r²SCAN-L gives β-GaN a ΔEf of -0.6 eV atom⁻¹. Experiment gives GaN (P63mc) a formation enthalpy of -160 kJ/mol (298 K, thermochemical tables).